Calculated properties

With GGA-PBEsol, we obtain for Ti_Ta^0 (site 1 of 2) in trigonal Ta2TiSi3C6 (space group P3m1) (36-atom cell, from the pure elements) a defect formation enthalpy ΔHf of -0.56 eV. As measured, undoped Cu2CdGeS4 (orthorhombic, Pmn21) has a band gap of 2.05 eV. Calculations on Hg_Cd in wurtzite-stannite copper cadmium germanium sulfide (space group Pmn2_1) (25% Hg) with r²SCAN yield a calculated largest spacing between adjacent energy levels near the Fermi level of 0.666 eV and a calculated energy separation between the highest filled and lowest empty states of 0.666 eV. Calculations on In2TeS (space group Pmn21) with PET-MAD-S 1.6+D3(BJ) (machine-learned potential) yield a modulus of rigidity (Hill average) of 18.51 GPa, an isotropic Young's modulus in the Voigt–Reuss–Hill (VRH) scheme of 46.16 GPa, a highest Γ-point phonon frequency of the simulation cell of 301.5 cm-1, a ν (Hill average) of 0.247, a longitudinal sound speed in the polycrystalline material of 3.099 km/s and a transverse elastic wave velocity in the polycrystal of 1.796 km/s. With HSE, we obtain for rhombohedral Co3Ga2Al2 (space group R-3m) an electronic density of states near the Fermi level (within about 0.2 eV) of 0.498 states/eV per atom. Calculations on triclinic Ag8Cu (space group P-1) with r²SCAN yield a V/N of 16.7 A^3/atom. With HISS, we obtain for the (001) surface of Au2Ag8In (space group C2/m) (18.7 Å film) an electronic density of states near the Fermi level (within about 0.2 eV) of 0.222 states/eV per atom. With GGA-PBEsol, we obtain for the (10-10) face of hexagonal Hf3PdNi2Al3 (space group P-62m) (18.0 Å film) a γ_surf of 2.39 J/m2. Calculations on Fe6NiPtN2 (space group Fm-3m) with LDA yield a magnetic moment per atom of 1.60 Bohr magnetons per atom. Calculations on Vac_Mo^0 (next to 8 Mo) in tetragonal VMo8 (space group I4/mmm) (27-atom cell) with r²SCAN yield an electronic density of states near the Fermi level (within about 0.4 eV) of 0.663 states/eV per atom. Calculations on hexagonal Mg6ZnGa2 (space group P-62m) with HSE yield a calculated band-gap energy of 0.00 eV. With GGA-PBEsol, we obtain for monoclinic YSc3CNS2 (space group C2/m) a formation energy from the elements of -1.70 eV atom⁻¹. Calculations on the (11-20) face of rhombohedral ordered Cd0.25Zn0.75Te (space group R3m) (4.4 Å film) with HSE yield an average distance from each atom to its closest neighbor of 2.605 Å, a slab thickness between the outermost nuclei of 2.974 Å and a shortest interatomic distance of 2.577 Å. Calculations on V_Sb^0 (site 1 of 2) in orthorhombic ordered AlP0.4Sb0.6 (space group Imm2) (30-atom cell) with r2SCAN+rVV10 yield a total spin magnetic moment of the cell of 1 μ_B and a largest local magnetic moment (spin contribution) of 0.122 μ_B. Calculations on tetragonal Y2CoAl4Ge2 (space group I4/mmm) with vdW-DF-C09 (remark: doubtful: it includes the strain energy of another functional's geometry) yield a formation energy from the elements of -0.71 eV atom⁻¹. With HSE, we obtain for rhombohedral Mg2Pt3Si (space group R-3m) a calculated band-gap energy of 0.00 eV. Calculations on V_In^0 (12-fold site) in tetragonal SmCoIn5 (space group P4/mmm) (28-atom cell) with GGA-PBEsol (remark: not the ground state) yield an average outward displacement of the defect's nearest neighbors of -0.035 Å and a maximum change in position of a host atom of 0.051 Å. Calculations on the (110) face of cubic Sc2ZnGa (space group Fm-3m) (4.7 Å film) with HSE yield a vacuum work function of 3.76 eV. With GGA-PBEsol, we obtain for CaIrAl6 (space group P4/mmm) an electronic density of states near the Fermi level (within about 0.4 eV) of 0.369 states/eV per atom. Calculations on the (001) surface of CsLiCl2 (space group P4/nmm) (9.4 Å film) with PBEsol+D3 (remark: doubtful: it includes the strain energy of another functional's geometry) yield a γ_surf of 0.21 J/m2. With GGA-PBEsol, we obtain for the (100) face of tetragonal TaPd (space group P4/nmm) (6.6 Å film) an electronic density of states near the Fermi level (within about 0.2 eV) of 1.293 states/eV per atom. With HISS, we obtain for the (110) face of monoclinic Y4CoAg (space group C2/c) (13.5 Å film) a vacuum work function of 3.19 eV. With HSEsol, we obtain for the (110) face of tetragonal MnAuAg (space group I4mm) (11.8 Å film) (remark: doubtful) an electronic density of states near the Fermi level (within about 0.2 eV) of 0.317 states/eV per atom. Calculations on the (11-20) face of trigonal Pb2SnSTe2 (space group P3m1) (11.0 Å film) with GGA-PBEsol yield a CBM depth below vacuum of 4.01 eV. With LDA, we obtain for hexagonal LaZnSi (space group P-6m2) an electronic density of states near the Fermi level (within about 0.4 eV) of 0.668 states/eV per atom. When SrTe (Fm-3m) is measured, the electron affinity is 2.4 eV (temperature dependence of conductivity and thermionic emission). Calculations on the (10-10) surface of SrTe (space group P63/mmc) (8.0 Å film) with GGA-PBEsol yield a CBM depth below vacuum of 3.21 eV. Calculations on an atomically thin sheet of monoclinic InSb5Te9 (space group Cm) (2 layers) with HSE06+D3 yield a calculated band-gap energy of 0.58 eV. With EAM (force field), we obtain for rhombohedral Co4Pt2Cu (space group R-3m) a lowest optical phonon frequency at Γ (imaginary shown as negative) of 35.82 cm-1. Calculations on monoclinic Ti5Nb2 (space group C2/c) with GGA-PBEsol yield a formation energy from the elements of 0.07 eV atom⁻¹. When TiO2 (rutile, P42/mnm) is measured, the electron affinity is 4 eV. With r²SCAN, we obtain for the (100) face of ramsdellite-type titanium dioxide (18.8 Å film) a CBM depth below vacuum of 5.22 eV. Experiment gives undoped AgAlS2 (I-42d) a band gap of 3.13 eV (single crystal, room-temperature gap). With LDA, we obtain for Sb_Ag in chalcopyrite silver aluminum sulfide (space group I-42d) (1 in 10) (remark: doubtful) a calculated largest spacing between adjacent energy levels near the Fermi level of 1.040 eV. Calculations on Sn_Al in tetragonal Cu2GaAlSe4 (space group I-42m) (1 in 5) with TASK yield a total spin magnetic moment of the cell of 1 μ_B and a largest local magnetic moment (spin contribution) of 0.147 μ_B. Calculations on HgZn7SeTe7 (space group Pm) with HSE yield a calculated largest spacing between adjacent energy levels near the Fermi level of 1.450 eV and a calculated energy separation between the highest filled and lowest empty states of 1.450 eV.